{"formula": "CsBrF2", "sg": "Pnnm, #58", "case": "+0.5% biaxial strain in the (010) plane", "xc": "WC", "volume [Å³/atom]": 26}
{"formula": "BaScSe2F", "sg": "P4/mmm, #123", "xc": "DFT-PBEsol", "CBM effective mass [m_0]": 0.28}
{"formula": "Sn2Si3Se6", "sg": "C2, #5", "xc": "DFT-HSE06", "volume [Å³/atom]": 24}
{"formula": "CuMnAs", "sg": "P4/nmm, #129", "case": "-3% biaxial strain in the (001) plane", "experiment": "CuMnAs (tetragonal Cu2Sb type, P4/nmm): ordered moment = 3.6 μB (film, for Mn, 300 K, neutron diffraction)", "xc": "BLYP", "remark": "not the ground state", "electronic density of states near the Fermi level (within about 0.2 eV) [states/eV per atom]": 0.692, "degree of spin polarisation around EF [%]": -18.90, "maximum spin magnetic moment on a single atom [μ_B]": 2.307}
{"formula": "wurtzite ZnO", "sg": "P63mc, #186", "experiment": "a = 3.249, c = 5.207 Å (wurtzite, 298 K, natural zincite), density = 5.68 g/cm³ (zincite, specific gravity)", "xc": "DFT-r2SCAN", "unit cell dimension a [angstrom]": 3.239, "c lattice constant [angstrom]": 5.231, "crystallographic density Dx [g/cm3]": 5.688, "mean NN distance [angstrom]": 1.975, "min. O–1NN distance [angstrom]": 1.975, "largest O–ligand distance in the first coordination shell [angstrom]": 1.980}
{"formula": "SrPtP2", "sg": "P2/m", "xc": "PET-OMAD-S (machine-learned potential)", "volume [Å³/atom]": 21}
{"formula": "LaSeCl", "sg": "F-43m, #216", "xc": "GW (G₀W₀@PBE)", "computed lowest direct bandgap [eV]": 4.523}
{"formula": "MgGeO3", "sg": "P21/m, #11", "xc": "SevenNet-0+D3(BJ) (machine-learned potential)", "isotropic shear modulus μ (Hill approximation) [GPa]": 30.51, "modulus of elasticity (Hill average) [GPa]": 77.97, "Poisson's ratio (Voigt–Reuss–Hill average)": 0.278}
{"formula": "ScInS3", "sg": "P21/m, #11", "xc": "DFT-HSE06", "computed energy gap [eV]": 2.7}
{"formula": "ScAuF4", "sg": "P4/mmm", "xc": "WC", "CBM effective mass [m_0]": 0.59}
{"formula": "ordered Hf0.25Zr0.75Zn", "sg": "Im-3m, #229", "xc": "DFT-r2SCAN", "wavenumber of the lowest-lying optical phonon at the Brillouin zone centre (negative if imaginary) [cm-1]": 65.01}
{"formula": "GaTaO4", "sg": "F-43m", "xc": "DFT-PBEsol", "remark": "without LO-TO splitting", "highest optical phonon frequency at Γ [cm-1]": 1039}